Computed values

crystal; symmetry; system; observed; functional; remark; result
Fe₂Pd₃Pt₃; P4mm; -2.25% equibiaxial strain in (001); -; GGA-PBE; -; volume 14.5 Å³/atom
MgMoO₆Sr₂; I4/m; uniaxial strain ε = -1.2% along [100]; -; GGA-PBEsol; -; lowest optical phonon at the zone centre (negative if imaginary) 31.76 cm⁻¹
FeGa₂S₄; -; two-dimensional structure; -; GGA-PBE; not the ground state; "density of states within about 0.2 eV of the Fermi level 0.485 states/eV per atom; spin polarisation near the Fermi level -54.07 %; largest spin moment on one atom 3.307 μB"
Al₃In₂N₈Y₃; Cm; -; -; PW91; -; electron effective mass 0.48 m_e
CdHgSeTe; P3m1; -; -; HSE; -; theoretical band gap 0.34 eV
HfSSe; P-3m1; P-3m1 order with 38% unlike pairs; -; PBE+D3(BJ); -; volume 22.9 Å³/atom
tetragonal BaFe2As2; I4/mmm; -2.25% biaxial strain in the (110) plane, other dimensions held; -; GGA-PBE; doubtful; "mean distance to the nearest neighbour 2.508 Å; shortest distance from As to its first shell of neighbours 2.303 Å; longest distance from As to its first shell of neighbours 2.303 Å"
C₂SiTa; P3m1; P3m1-ordered, unlike-pair fraction 25%; -; GGA-PBEsol; -; "density 7.967 g/cm³; mean distance to the nearest neighbour 1.961 Å; lattice constant a 3.204 Å; lattice constant c 21.85 Å"
Cs₂Pt₃S₂Se₂; Fmm2; uniaxial strain ε = +3% along [100]; -; SevenNet-l3i5 (machine-learned potential); -; lowest optical phonon at the zone centre (negative if imaginary) 31.86 cm⁻¹
Ti2MoIr; Fm-3m; -; -; GGA-PBEsol; -; volume 14.7 Å³/atom
NiO₃Sb; P4mm; -; -; GGA-PBE; -; "density 6.580 g/cm³; mean distance to the nearest neighbour 1.979 Å; lattice constant a 3.719 Å; lattice constant c 4.168 Å; mean distance from the Sb site to its 4 nearest neighbours 2.271 Å"
CoNi3GeSi3; Pm; -; -; GGA-PBE; -; volume 12.5 Å³/atom
Fe₂MgScY₄; R-3m; -; -; MS2; doubtful: it includes the strain energy of another functional's geometry; formation energy 0.20 eV/atom
Nb5CN4; R-3m; -; -; GGA-PBEsol; -; formation energy -1.10 eV/atom
S₃SeZr₂; P3m1; -; -; LDA; -; lowest optical phonon at the zone centre (negative if imaginary) 31.94 cm⁻¹
MoSeTe; -; two-dimensional structure; -; LDA; doubtful; ionization potential 5.06 eV
B1 NY; -; -; formation enthalpy = -71.5 kcal/mol (fcc, 298 K); GGA-PBE; -; formation energy -1.73 eV/atom
Ge₃N₈Sn₃; C2; +1% [100] uniaxial strain, lateral dimensions fixed; -; r²SCAN; -; electron effective mass 0.14 m_e
CrMnO₆Sb; P4₂nm; -; -; r²SCAN; -; largest spin moment on one atom 2.830 μB
Tl3TaSe4; I-43m; -; -; GGA-PBE; -; "lowest optical phonon at the zone centre (negative if imaginary) 13.99 cm⁻¹; mean electronic relative permittivity 7.325; long-wavelength refractive index (mean over directions) 2.707; birefringence (extraordinary less ordinary index) 0.000"
SbGaSe2Te; C2/m; +3% biaxial strain in the (100) plane, other dimensions held; -; r2SCAN+D3(BJ); -; mean in-plane stress, positive in tension 2.967 GPa
NiZn; R-3m; -; NiZn (Pm-3m): volume = 12.30 Å³/atom (diffraction); vdW-DF-cx; -; volume 11.8 Å³/atom
O₄TaW; P-42₁m; uniaxial strain ε = +3% along [100]; -; r²SCAN; -; volume 11.6 Å³/atom
O₂Zr; P4₂/nmc; uniaxial strain ε = +3.6% along [110]; unstrained O2Zr (tetragonal, P42/nmc): static permittivity = 26 (ceramic, 298 K, at 100 kHz); GGA-PBEsol; -; static dielectric constant 101.0
CdHgSe2; P3m1; -1.2% uniaxial strain along [1-100]; -; r²SCAN; doubtful: the gap is so narrow that the bands may be crossed or inverted; theoretical smallest direct gap 0.079 eV
zinc-blende GaP; F-43m; at 4 GPa; GaP (F-43m) at ambient pressure: volume = 20.24 Å³/atom (diffraction); GGA-PBEsol; -; volume 19.2 Å³/atom
1T-PdTe₂; -; -; volume = 23.90 Å³/atom (113 K, diffraction); rev-vdW-DF2; -; volume 24.7 Å³/atom
Al₆CoCu₂Mn₃; P4/mmm; 5 GPa; -; GGA-PBEsol; -; theoretical band gap 0.00 eV
C14 Be₂Cr; -; -; a = 4.239, c = 6.919 Å (MgZn2 type), density = 4.245 g/cm³ (X-ray density); GGA-PBE; doubtful; "lattice constant a 4.212 Å; lattice constant c 6.907 Å; density 4.383 g/cm³; mean distance to the nearest neighbour 2.205 Å; shortest distance from Cr to its first shell of neighbours 2.461 Å; longest distance from Cr to its first shell of neighbours 2.598 Å"
Ti12In2TlSn; P-6m2; +1.5% uniaxial strain along [0001]; -; GGA-PBEsol; -; mean transverse strain -0.371 %
Mo₃Se₈W; Pmm2; -; -; HSE06@PBE; -; theoretical band gap 1.34 eV
NaCl-type NdS; -; uniaxial strain ε = -1.2% along [001]; -; GGA-PBE; -; lowest optical phonon at the zone centre (negative if imaginary) 240.0 cm⁻¹